{"compound": "8H-ZnS", "space_group": "P6₃mc", "system": "(21-30) slab, terminated by ZnS (out of Zn₃S₃), with Zn₂S₂ (out of Zn₃S₃) and Zn₂S₂ beneath, from the bulk band edges", "method": "r2SCAN", "ionization potential [eV]": 6.35, "lab value": "ZnS (phase not stated): ionisation energy 7.6 eV"}
{"compound": "Ba₂SiTe₄", "space_group": "P2₁/m", "system": "(001) slab, Ba-terminated, with Te beneath, from the bulk band edges", "method": "r²SCAN+rVV10", "ionization potential [eV]": 3.98}
{"compound": "anatase (TiO₂)", "system": "(101) slab, O-terminated, with Ti beneath, from the bulk band edges", "method": "HSE06", "ionization potential [eV]": 8.32, "lab value": "ionisation energy 8.07 eV ((101) face, photoelectron spectroscopy)"}
{"compound": "HfSiO₄", "space_group": "I4₁/amd", "system": "(100) slab, O-terminated, with HfSiO₂ beneath, from the bulk band edges", "method": "HSE06", "ionization potential [eV]": 9.10}
{"compound": "LuWO₄", "space_group": "P2/c", "system": "(001) slab, terminated by half a layer of O, with half a layer of O and O beneath, from the bulk band edges", "method": "r²SCAN+U", "ionization potential [eV]": 5.38}
{"compound": "NiB₄O₇", "space_group": "Cmcm", "system": "(010) slab, O-terminated, with 2 B (out of B₂O₄), Ni, 4 O (out of B₂O₄) and 2 O beneath, from the bulk band edges", "method": "r²SCAN+U", "ionization potential [eV]": 6.73}
{"compound": "orthorhombic Ca₂Ge", "system": "(100) slab, Ca-terminated, with Ca and 2 Ge beneath, from the bulk band edges", "method": "HSE06", "ionization potential [eV]": 2.44}
{"compound": "BaLaBS₄", "space_group": "P2₁/m", "system": "(110) slab, B-terminated, with half a layer of S and S beneath, from the bulk band edges", "method": "HSE06", "ionization potential [eV]": 6.45}
{"compound": "dehydrated dioptase (CuSiO₃)", "system": "(11-20) slab, terminated by 2 O, with Si beneath, from the bulk band edges", "method": "HSE06", "ionization potential [eV]": 9.52}
{"compound": "Y7ScO12", "space_group": "C2/c", "system": "(21-1) surface, ending in 3 O over 2 O, from the bulk band edges", "method": "r2SCAN", "ionization potential [eV]": 6.18}
{"compound": "La₂ScCrS₆", "space_group": "P2₁/c", "system": "(010) slab, S-terminated, with S and La beneath, from the bulk band edges", "method": "HSE06", "ionization potential [eV]": 6.55}
{"compound": "Li2Sn(OH)6", "space_group": "P21/c", "system": "(011) surface, ending in half a plane of H over Li, from the bulk band edges", "method": "HSE06", "ionization potential [eV]": 7.38}
{"compound": "GdNbO4", "space_group": "C2/c", "system": "(110) surface, ending in GdO over O, from the bulk band edges", "method": "r2SCAN", "ionization potential [eV]": 5.59}
{"compound": "ZnV₃O₈", "space_group": "Iba2", "system": "(110) slab, O-terminated, with O and 2 O beneath, from the bulk band edges", "method": "HSE06", "ionization potential [eV]": 7.37}
{"compound": "Cu₂Ga₂Se₃S", "space_group": "C2", "system": "(110) slab, Cu-terminated, with Se beneath, from the bulk band edges", "method": "r2SCAN", "ionization potential [eV]": 5.06}
{"compound": "antifluorite Rb₂O", "space_group": "Fm-3m", "system": "(331) slab, Rb-terminated, with O beneath, from the bulk band edges", "method": "r²SCAN+rVV10", "ionization potential [eV]": 2.10}
{"compound": "AlAsO4", "space_group": "P3121", "system": "(01-12) surface, ending in O over O, from the bulk band edges", "method": "HSE06", "ionization potential [eV]": 9.40}
{"compound": "HgZn₃S₄", "space_group": "Pmn2₁", "system": "(110) slab, S-terminated, with Zn and S beneath, from the bulk band edges", "method": "HSE06", "ionization potential [eV]": 6.51}
{"compound": "Ni3Sn(PO4)4", "space_group": "Pm", "system": "(010) surface, ending in O over O and NiSnP2O4, from the bulk band edges", "method": "r2SCAN", "ionization potential [eV]": 7.37}
{"compound": "SrMgP₃O₂N₅", "space_group": "P2₁/c", "system": "(10-1) slab, P-terminated, with 2 N, O, SrMgN, P₂O, 2 N, 2 N, P₂O, SrMgN, O, 2 N, P, P, 2 N, O, SrMgN and P₂O beneath, from the bulk band edges", "method": "r2SCAN", "ionization potential [eV]": 5.76}
{"compound": "Y2Ru2O7", "space_group": "Fd-3m", "system": "(100) surface, ending in half a plane of Y2Ru2 over O, from the bulk band edges", "method": "HSE06", "ionization potential [eV]": 4.43}
{"compound": "Ag₂Ti₂P₂S₁₁", "space_group": "Pnma", "system": "(101) slab, terminated by 2 S, with AgS beneath, from the bulk band edges", "method": "HSE06", "ionization potential [eV]": 6.28}
{"compound": "CuGaSiSe₄", "space_group": "I-4", "system": "(110) slab, SiSe₂-terminated, with CuGaSe₂ beneath, from the bulk band edges", "method": "HSE06", "ionization potential [eV]": 6.29}
{"compound": "MgZn₃O₄", "space_group": "Cm", "system": "(10-1) slab, Zn₂O₂-terminated, with MgZnO₂ beneath, from the bulk band edges", "method": "HSE06", "ionization potential [eV]": 7.17}